When scheelite-type ScVO4 [I41/a] is calculated with HSE, the calculated widest gap in the density of states around EF is 3.977 eV and the calculated HOMO-LUMO gap is 3.977 eV. As measured, ScVO4 (I41/amd) has an optical gap of 3.49 eV (77 K, lowest band of the luminescence excitation spectrum).

We ran r²SCAN on orthorhombic LaCo2Pt3 [Cmmm] and found that its net magnetic moment μ is 0.71 Bohr magnetons per atom.